Computed values

Calculations on tantalum niobium nitride (TaNb5N6) (P-6m2) (biaxially strained by -1.2% in the (0001) plane) with PW91 yield a density of states within about 0.4 eV of the Fermi level of 0.193 states/eV per atom.
With SevenNet-0 (machine-learned potential), we obtain for C2O6Sn (C222) (remark: without LO-TO splitting) a highest zone-center phonon of 1041 cm⁻¹.
Calculations on Ge2SiN4 (Cc) (+3.38% shear strain between [010] and [001]) with r2SCAN meta-GGA yield a mean distance to the nearest neighbour of 1.778 Å, a shortest distance from N to its first shell of neighbours of 1.740 Å and a longest distance from N to its first shell of neighbours of 1.878 Å.
Calculations on tantalum iron aluminum carbide (Ta3FeAl2C) (Fd-3m) with DFT (PBE) yield a magnetic moment of 0.00 μB per atom.
With rev-vdW-DF2, we obtain for ordered PbS0.25Se0.5Te0.25 (Pmm2) (biaxially strained by -4.5% in the (001) plane) (remark: doubtful) an electron effective mass of 0.57 electron masses.
With DFT (PBEsol), we obtain for cobalt zinc oxide (CoZnO2) (P-6m2) a volume of 11.1 Å³ per atom.
Calculations on hcp Cu (biaxially strained by +2% in the (11-20) plane) with DFT (PBEsol) (remark: doubtful) yield a strain normal to the (11-20) plane of -1.401 %.
Calculations on ordered Cd0.25Zn0.75O (R3m) (biaxially strained by -0.75% in the (0001) plane) with MACE-MPA-0+D3(BJ) (machine-learned potential) yield an energy relative to the unstrained cell of 0.865 meV/atom and a mean in-plane stress, positive in tension of -1.421 GPa.
Calculations on α-Ga2O3 (R-3c) (-1% biaxial strain in the (11-20) plane) with HSE06@PBE yield a theoretical band gap of 4.08 eV. In the lab, unstrained Ga2O3 (α, corundum, R-3c) shows a band gap of 5.1 eV.
Calculations on ordered W0.25Mo0.75SeTe (Pm) with rev-vdW-DF2 yield a formation energy of -0.41 eV per atom.
With DFT-LDA, we obtain for CrGe2Se3 (Immm) (remark: doubtful: it includes the strain energy of another functional's geometry) a formation energy of -0.19 eV per atom.
With HSEsol, we obtain for ordered PbSe0.875Te0.125 (C2/m) (biaxially strained by +1% in the (100) plane) a theoretical smallest direct gap of 0.647 eV.
Calculations on indium gallium arsenide (InGa2As3) (Imm2) (uniaxial strain ε = +3% along [001]) with DFT (PBE) yield a volume of 25.9 Å³ per atom.
With revPBE+D3(BJ), we obtain for rubidium telluride (Rb2Te) (P6_3/mmc) (pressurized to 4.5 GPa) a hole mass (harmonic mean over directions) of 0.423 m_e.
With PW91, we obtain for HfZr3O8 (P-4m2) a volume of 11.4 Å³ per atom.
Calculations on scandium aluminum indium nitride (Sc4AlInN6) (C2) with DFT (PBE) yield a volume of 11.3 Å³ per atom.
Calculations on zinc-blende CdS (F-43m) (+4.5% shear strain between [001] and [110]) with DFT (PBEsol) yield an energy relative to the unstrained cell of 4.097 meV/atom and a shear stress of 1.175 GPa.
Calculations on ordered PbHf0.5Zr0.5O3 (P4mm) (+2% equibiaxial strain in (100), other strain components zero) with DFT (PBE) yield an electron effective mass of 0.34 electron masses.
With r2SCAN meta-GGA, we obtain for ordered Co2Hf0.5Zr0.5Si2 (Cmmm) a density of states within about 0.2 eV of the Fermi level of 0.435 states/eV per atom.
Calculations on MgSn2O5 (Cmcm) (+2% uniaxial strain along [010]) with DFT (PBEsol) yield a lattice constant a of 3.913 Å, a lattice constant b of 10.56 Å, a lattice constant c of 10.19 Å, a density of 5.393 g/cm³, a mean distance to the nearest neighbour of 2.029 Å and a shortest distance from O to its first shell of neighbours of 1.993 Å.
With DFT (PBEsol), we obtain for L12 AgAu3 (Pm-3m) (biaxially strained by +1.5% in the (001) plane) a density of states within about 0.2 eV of the Fermi level of 0.256 states/eV per atom, a mean Fermi velocity of 10.09 10⁵ m/s, an energy relative to the unstrained cell of 2.869 meV/atom and a mean in-plane stress, positive in tension of 1.655 GPa.
With DFT (PBEsol), we obtain for SnSiO4 (Cmmm) (+1.6% biaxial strain in the (001) plane) a lattice constant a of 6.379 Å, a lattice constant b of 6.539 Å, a lattice constant c of 2.927 Å, a density of 5.735 g/cm³, a mean distance to the nearest neighbour of 1.858 Å and a shortest distance from O to its first shell of neighbours of 1.801 Å.
Calculations on B4 MgO (strained +5.4% in shear between [1-100] and [0001]) with DFT (PBE) (remark: without LO-TO splitting) yield a highest zone-center phonon of 524 cm⁻¹. Measurements on unstrained MgO (rocksalt, Fm-3m) find a highest zone-centre phonon of 396 cm⁻¹ (single crystal, 300 K, infrared spectroscopic ellipsometry).
With DFT (PBE), we obtain for an atomically thin sheet of NbS2Se2W (biaxial strain ε∥ = +0.75%) a density of states within about 0.2 eV of the Fermi level of 0.522 states/eV per atom, an energy relative to the unstrained cell of 0.900 meV/atom and a mean in-plane stress, positive in tension of 0.681 N/m.
With DFT-LDA, we obtain for vanadium germanide (VGe3) (Pm-3n) a theoretical band gap of 0.00 eV.
Calculations on AgIn intermetallic (P4/mmm) (biaxially strained by -1% in the (100) plane) with PET-OMat-S (machine-learned potential) (remark: without LO-TO splitting) yield a highest zone-center phonon of 117 cm⁻¹.
Calculations on InLiOTe (Pmm2) with DFT (PBE) yield a longest distance from O to its first shell of neighbours of 2.172 Å.
With DFT (PBEsol), we obtain for WIrO4 (Pmmm) (remark: doubtful: it includes the strain energy of another functional's geometry) a formation energy of -1.36 eV per atom.
With SevenNet-0+D3(BJ) (machine-learned potential), we obtain for pilsenite (Bi4Te3) (+3% equibiaxial strain in (0001), other strain components zero) an energy relative to the unstrained cell of 15.02 meV/atom and a mean in-plane stress, positive in tension of 2.268 GPa.
Calculations on palladium antimonide (PdSb4) (Ccce) with DFT (PBE) yield a volume of 25.6 Å³ per atom.
Calculations on cubic perovskite PbSnO3 (Pm-3m) with DFT (PBE) yield a bulk modulus of 146 GPa.
Calculations on ordered CuIn0.5Al0.5O2 (P-3m1) with DFT (PBEsol) yield a shear modulus (Hill average) of 49.76 GPa, a Young's modulus (Hill average) of 134.7 GPa, an elastic constant C11 of 207.2 GPa, an elastic constant C12 of 90.23 GPa and an elastic constant C13 of 107.0 GPa.